## amorphous SiO2 with 4.1 OH per nm², reaction O-H* + Mo(PhEt)2 → O-Mo(PhEt)(PhEt·H)* (Mo(PhEt)2 = bis(ethylbenzene)molybdenum) at a full inhibitor layer of bis(dimethylamino)dimethylsilane (bound by SiMe2(NMe2)2 + H* → SiC4H12N* + C2H7N; 2.1 per nm²), 1.45 nm² cell, gas at 10 Pa
transition-state theory on ωB97M-V//r2SCAN+rVV10 results
remark: not checked against measurements; one patch of a glass that a learned potential made; the product can fall back, so it assumes a further step that takes 1 s; the slab has a lower form; with estimated vibrations
log10 of the site-normalised net rate (s⁻¹) at 150 °C, parallel reactions not considered: -22.2
log10 of the site-normalised net rate (s⁻¹) at 250 °C, parallel reactions not considered: -20.7
log10 of the site-normalised net rate (s⁻¹) at 350 °C, parallel reactions not considered: -19.9

## InGaZnO4 (amorphous, low density, 4.75 g/cm³), O atom (bonded to 1 In and 2 Zn at 1.90 to 2.01 Å), defect-free, melt-quenched sample 2
LAK on r2SCAN geometries results
remark: such values missed their lab check; a learned potential made the glass
¹⁷O C_Q: 3.66 MHz

## bare Si(100) in the p(2×2) buckled-dimer reconstruction, adsorbed product of the step Hf(NEtMe)4 → Hf(NEtMe)3* + NEtMe*, coverage 0.85 × 10¹⁴ cm⁻²
r2SCAN on r2SCAN+rVV10 geometries results
remark: the product may have lower forms
adsorbate-induced vacuum level shift relative to the adsorbate-free surface: -1.70 eV

## Mo in Im-3m, In migration by the vacancy mechanism, path: the lowest for long-range travel, on Mo's site, paired with a vacancy of Mo
r²SCAN results
migration energy barrier: 1.67 eV

## (-111) face of bare monoclinic HfO2, ordered monolayer of the carboxylic acid C11H5F17O2 (R-COOH → RCOO* + H*, R = 1H,1H,2H,2H-perfluorodecyl, H* on a surface anion)
BEEF-vdW on rev-vdW-DF2 geometries results
remark: this kind of calculation missed its lab check
packing density with the lower energy per molecule (2.29 vs. 3.44): 2.29 molecules/nm²

## α-alumina
rev-vdW-DF2 results
volume per atom: 8.7 A^3/atom
experiment: volume 8.50 Å³/atom (diffraction)

## single Bi atom on freestanding 1T-SnS2 monolayer with one S vacancy in the top S layer
rev-vdW-DF2 on r2SCAN+rVV10 geometries results
remark: the same calculation in r2SCAN+rVV10 missed its lab check
maximum binding energy over all sites, relative to the free atom (positive = bound): 2.21 eV
energy relative to an adatom on the pristine sheet at its deepest site: -0.79 eV

## pristine Ru(0001), trimethylaluminium adsorbed on a full inhibitor layer of bis(dimethylamino)dimethylsilane (bound by SiMe2(NMe2)2 → SiC6H17N2* + ½ H2; 1.9 per nm²), slab cell with a surface area of 1.57 nm²
transition-state theory on rev-vdW-DF2//r2SCAN+rVV10 results
remark: not checked against measurements; with estimated vibrations
Arrhenius activation energy for molecular desorption (250 °C): 0.96 eV
log10(k_des/s⁻¹) for molecular desorption at 150 °C: 7.1
log10(k_des/s⁻¹) for molecular desorption at 250 °C: 9.3
log10(k_des/s⁻¹) for molecular desorption at 350 °C: 10.7

## amorphous Si3N4 with 4.3 NH2 and 4.3 NH per nm², carrying the product of N-H* + Ru(EtCp)(dmpd) → N-Ru(EtCp)* + Hdmpd, reaction Ru(EtCp)* + H2 → RuH* + EtCpH, 1.16 nm² cell
rev-vdW-DF2//r2SCAN+rVV10 results
remark: not checked against measurements; a lower path may exist; its edge-sharing tetrahedra may be unusually reactive; one patch of a glass that a learned potential made; the precursor's own reaction is doubtful; the reference surface relaxed to a lower form; the slab has a lower form; the surface rearranged as it relaxed
ΔE‡ relative to the separated reactants: 0.68 eV